DFT results

Task: estimate the PET-OMAD-S+D3(BJ) (machine-learned potential) result for an atomically thin sheet of orthorhombic ordered W$_{0.5}$Mo$_{0.5}$Se$_2$ (Pmma, #51) (1L).
Answer: formation energy per atom -0.5 eV/atom

Task: estimate the PBE+D3(BJ) result for t-barium tin tetrafluoride.
Answer: mean atomic volume 17 Å^3/atom

Task: estimate the DFT-PBEsol result for a trigonal CoFeNi(11$\bar{2}$0) slab (P3m1, #156) (4.9 Å slab).
Answer: average nearest-neighbor distance ⟨d$_{NN}$⟩ 2.367 Å, vertical distance between the film's topmost and bottommost nuclei 3.672 Å and minimum atomic pair distance r$_{min}$ 2.342 Å

Q: What does r2SCAN+D3(BJ)-ATM give for monoclinic MoNbSe$_4$ (Cm, #8)?
A: The D(E) averaged from about 0.2 eV below to about 0.2 eV above E$_F$ is 0.518 states/eV per atom.

Task: estimate the PET-OMat-S (machine-learned potential) result for a hexagonal Co$_2$Fe(11$\bar{2}$0) slab (P$\bar{6}$m2, #187) (4.9 Å slab).
Answer: γ$_{surf}$ 2.4 J m⁻²

Task: estimate the SevenNet-l3i5 (machine-learned potential) result for cubic NiPtSi (F$\bar{4}$3m, #216).
Answer: lowest zone-center optical phonon frequency (negative if imaginary) 158.9 1/cm

Q: What does DFT-r2SCAN give for a tetragonal GeLaNi$_2$Si(110) slab (I4mm, #107) (8.2 Å slab) (remark: doubtful: it includes the strain energy of another functional's geometry)?
A: The γ$_{surf}$ is 1.4 J m⁻².

Task: estimate the AM05 result for cobalt incorporated on the copper sublattice (Co$_\text{Cu}$) in sulvanite-type copper tantalum sulfide (P$\bar{4}$3m, #215) (1-in-12 replacement) (remark: doubtful: it includes the strain energy of another functional's geometry).
Answer: substitution energy 0.6 eV

Q: What does DFT (LDA) give for a tetragonal Co$_2$Fe$_3$Pt(110) slab (P4/mmm, #123) (5.9 Å slab)?
A: The D(E) averaged from about 0.2 eV below to about 0.2 eV above E$_F$ is 0.939 states/eV per atom, the electron spin polarization in an energy window around E$_F$ is -65.24 % and the maximum site-projected spin moment is 3.045 μB.

Task: estimate the DFT-PBEsol result for NiAs-type aluminium arsenide (P6$_3$/mmc, #194).
Answer: D(E) averaged from about 0.4 eV below to about 0.4 eV above E$_F$ 0.211 states/eV per atom

Task: estimate the vdW-DF-cx result for chlorine incorporated on the oxygen sublattice (Cl$_\text{O}$) in cuprite-type argentous oxide (1-in-8 replacement).
Answer: calculated occupied-unoccupied gap 0.000 eV

Q: What does WC give for a neutral vacancy on the sulfur sublattice (V$_\text{S}$) (next to 3 Ta) in hexagonal S$_4$TaW (P$\bar{6}$m2, #187) (24-atom host supercell)?
A: The D(E) averaged from about 0.4 eV below to about 0.4 eV above E$_F$ is 0.247 states/eV per atom.

Q: What does DFT-PBEsol give for K4CdAsP (R3m)?
A: The longitudinal acoustic velocity (polycrystalline average) is 3.357 km s⁻¹, the polycrystalline shear wave velocity is 1.831 km s⁻¹ and the θ$_D$ from elastic constants is 183.8 K.

Q: What does DFT-r2SCAN give for chlorine incorporated on the selenium sublattice (Cl$_\text{Se}$) in monoclinic SeTe$_5$ (C2, #5) (1-in-6 replacement)?
A: The lattice parameter along the a axis is 14.07 Å, the cell length b is 4.551 Å, the cell length c is 7.862 Å, the average distance from the dopant site to its 2 nearest neighbors is 2.822 Å and the ΔV/V (per-atom volumes) is -1.401 %.

Q: What does PBE+D3(BJ) give for Sb substituting for Te in Cd2SeTe (P3m1) (1 in 9) (remark: doubtful: it includes the strain energy of another functional's geometry)?
A: The substitution energy is 1.6 eV.

Task: estimate the DFT-r2SCAN result for diamond cubic Si (Fd-3m).
Answer: mean atomic volume 20 Å^3/atom
Experiment gives it a volume of 20.02 Å³/atom (diffraction).

Q: What does SCAN give for a hexagonal PbSSeZn(10$\bar{1}$0) slab (P6$_3$mc, #186) (10.2 Å slab) (remark: doubtful: it includes the strain energy of another functional's geometry)?
A: The γ$_{surf}$ is 0.2 J m⁻².

Task: estimate the PET-OMat-S (machine-learned potential) result for a neutral vacancy on the phosphorus sublattice (V$_\text{P}$) in trigonal ordered GaP$_{0.5}$Sb$_{0.5}$ (P3m1, #156) (36-atom supercell, referenced to the pure elements).
Answer: formation energy 1.9 eV

Task: estimate the HSE06@PBE result for the (110) surface of tetragonal LuNbO$_4$ (lutetium orthoniobate) (I4$_1$/amd, #141) (10.1 Å slab).
Answer: calculated band gap E$_g$ 5.8 eV

Task: estimate the DFT-PBE result for an atomically thin sheet of orthorhombic ordered Sn$_{0.5}$Ge$_{0.5}$Se (Pmc2$_1$, #26) (number of layers: 3) (remark: doubtful).
Answer: valence band maximum below the vacuum level 4.8 eV

Task: estimate the DFT-PBEsol result for Sn2Ge3Si3 (P1).
Answer: D(E) averaged from about 0.4 eV below to about 0.4 eV above E$_F$ 0.074 states/eV per atom

Task: estimate the DFT-PBEsol result for an alpha-caesium chloride(110) slab (Pm$\bar{3}$m, #221) (8.6 Å slab).
Answer: γ$_{surf}$ 0.2 J m⁻²

Task: estimate the MACE-MPA-0 (machine-learned potential) result for an AlB2-type vanadium diboride(11$\bar{2}$0) slab (P6/mmm, #191) (9.0 Å slab).
Answer: γ$_{surf}$ 3.4 J m⁻²

Task: estimate the DFT-PBE result for tetragonal CoIn$_2$Mn (P4/mmm, #123).
Answer: calculated band gap E$_g$ 0.0 eV

Task: estimate the AM05 result for a neutral Al vacancy in RuCuAl4 (P4/mmm) (24-atom cell, from the pure elements) (remark: doubtful: it includes the strain energy of another functional's geometry).
Answer: formation energy 1.8 eV

Q: What does DFT-PBEsol give for N substituting for C (site 2 of 3) in 6H-SiC (P63mc) (4.17% N) (remark: doubtful)?
A: The total magnetic moment per cell is 0.279 μB and the maximum site-projected spin moment is 0.013 μB.

Task: estimate the DFT-r2SCAN result for a trigonal Al$_2$Nb$_3$Ru$_6$Ti(10$\bar{1}$0) slab (P$\bar{3}$m1, #164) (7.5 Å slab).
Answer: D(E) averaged from about 0.2 eV below to about 0.2 eV above E$_F$ 0.618 states/eV per atom

Task: estimate the revTPSS result for the (11-20) surface of MgHgTe2 (R3m) (9.2 Å film) (remark: doubtful: it includes the strain energy of another functional's geometry).
Answer: γ$_{surf}$ 0.2 J m⁻²

Q: What does RPBE give for an orthorhombic O$_4$TiV(010) slab (Cmmm, #65) (9.8 Å slab) (remark: doubtful: it includes the strain energy of another functional's geometry)?
A: The γ$_{surf}$ is 0.2 J m⁻².

Q: What does MACE-MPA-0 (machine-learned potential) give for tetragonal TiSiO$_4$ (titanium orthosilicate) (I4$_1$md, #109)?
A: The G$_{Hill}$ is 140.8 GPa, the modulus of elasticity (Hill average) is 354.3 GPa, the single-crystal elastic constant C11 is 465.9 GPa, the single-crystal elastic constant C12 is 33.45 GPa, the single-crystal elastic constant C13 is 173.9 GPa and the single-crystal elastic constant C33 is 565.4 GPa.

Q: What does DFT-r2SCAN give for cubic Ca$_6$Ge$_2$OS (Fm$\bar{3}$m, #225)?
A: The mean atomic volume is 24 Å^3/atom.

Q: What does DFT-PBE give for C15 Ir$_2$Y (Fd$\bar{3}$m, #227)?
A: The D(E) averaged from about 0.4 eV below to about 0.4 eV above E$_F$ is 0.712 states/eV per atom.